DFT results

Q: What does r2SCAN give for a C_N center in InGa3N2As2 [Cmm2] (1 in 8)?
A: The substitution energy is 1.39 eV.

Q: What does sX-LDA give for α-PbO2-type MgF2 (010) (8.3 Å film)?
A: The calculated smallest direct gap is 8.795 eV.
Experiment gives bulk MgF2 (P42/mnm) a band gap of 12.4 eV (reflectance).

Task: estimate the optPBE-vdW result for Nb4Ru5Co (110) [C2/m] (11.9 Å film) (remark: doubtful: it includes the strain energy of another functional's geometry).
Answer: surface energy 2.68 J/m²

Task: estimate the TASK result for NaGaAs (001) [C2/m] (21.3 Å film).
Answer: ionization potential 2.35 eV

Task: estimate the PET-OMAD-S+D3(BJ) (machine-learned potential) result for InGa3Te10 [Cm].
Answer: volume 29.1 Å³ per atom

Q: What does sX-LDA give for KSnH (010) [P21/m] (6.9 Å film)?
A: The calculated band gap is 1.29 eV.

Task: estimate the HSE06 result for a 2D slab of Ge2SeTe [R3m] (2 layers) (remark: doubtful: the run may have ended in a false, metastable or unconverged electronic or spin state).
Answer: work function 3.15 eV

Task: estimate the rSCAN result for an Ag_Ca center in K2NiF4-type Ca2SiO4 (1 in 10).
Answer: net spin moment of the cell 1 μB and largest spin moment on one atom 0.286 μB